| compound | symmetry | system | functional | remark | calculated direct band gap [eV] | measured |
|---|---|---|---|---|---|---|
| cubic perovskite CaHfO$_3$ | - | at 9 GPa | GGA-PBE | - | 4.000 | - |
| SnGeTe2 | Pmn21 | -1.5% biaxial strain in the (010) plane | r²SCAN | doubtful: the gap is so narrow that the bands may be crossed or inverted | 0.490 | - |
| wurtzite GaP | - | - | GGA-PBEsol | - | 1.198 | GaP (P63mc): band gap 2.19 eV (nanostructure, film, 10 K, photoluminescence excitation) |
| In4P2AsSb | P-4m2 | at 6 GPa | HSE | - | 0.870 | - |
| Bi1 Li4 Nb2 O12 Ta1 | R3 | under uniaxial strain of +1.5% in the [0001] direction | rev-vdW-DF2 | - | 2.096 | - |
| Hg1 Mg5 S6 | P3m1 | - | HSE06@PBE | - | 2.403 | - |
| C2 O6 Sn1 | C222 | at 2.5 GPa | GGA-PBE | - | 1.797 | - |
| 3C-SiC | - | - | GFN1-xTB (tight binding) | - | 3.830 | smallest direct gap 6.0 eV (cubic, 300 K) |
| Al2 As2 Ga3 Sb3 | Imm2 | - | r²SCAN | - | 0.713 | - |
| Cu1 Hf2 La1 O6 | P4/mmm | - | HSEsol | - | 2.749 | - |
| Ag1 K5 S3 | P$\bar{6}$2m | (0001) in-plane biaxial strain of +3% | GGA-PBEsol | - | 1.125 | - |
| O3 Rb2 Sn2 | R$\bar{3}$m | (0001) in-plane biaxial strain of -0.5% | AM05 | - | 1.267 | - |